Calculated properties

Sn₆Nb₆Y (P6/mmm, No. 191); r2SCAN meta-GGA; density ρ: 8.11 g/cm3; E_compound − E_competing phases: -21 meV per atom; crystal binding energy relative to isolated atoms: 5.15 eV atom⁻¹; density of states at the Fermi level: 0.17 per eV per atom
K₂SiF₆ (P3̄m1, No. 164); r2SCAN meta-GGA; formation energy from the elements: -3.42 eV atom⁻¹; vs lab value: K2SiF6 (Fm-3m): formation enthalpy = -2956 kJ/mol (298 K)
SrCsF₃ (R3̄c, No. 167); r2SCAN meta-GGA; computed E_g (direct): 7.27 eV
CuInSe2, doped with 10^18 cm⁻³ Zn, grown at 600 °C with anion share 0.9 and copper share 1; r2SCAN; log10 of the p-type carrier density in 1/cm³: 20.93; acceptor depth: 0.0386 eV; dopant supersaturation: -0.591 eV
CuAl2-type Cr₂B; DFT (PBE); V/N: 9.4 Å³ per atom; vs lab value: volume = 9.67 Å³/atom (diffraction)
CsAsO₂ (Pbcm, No. 57); HSE06 hybrid DFT; computed E_g (direct): 5.09 eV
Al₃GaO₆ (R3, No. 146); r2SCAN+rVV10; computed E_gap: 5.80 eV; vs lab value: Al3GaO6 (alloy, R-3c): band gap = 7.88 eV (film, XPS energy-loss onset)
LaLuO2Br2 (Pmma); r2SCAN meta-GGA; total magnetic moment per atom: 0.00 μB/atom
GaYGeO₅ (C2/c, No. 15); r2SCAN meta-GGA; total magnetic moment per atom: 0.00 μB/atom
KBF4 (I41/a); an estimate of Eu²⁺'s light (r2SCAN+U ΔSCF and a learned potential's force constants); estimated FWHM of the Eu²⁺ emission band at 300 K: 199 meV
CsPdSb (P4/nmm); r2SCAN+rVV10; computed E_gap: 0.00 eV
CaBaO₂ (Pnma, No. 62); r2SCAN meta-GGA; formation energy from the elements: -2.93 eV atom⁻¹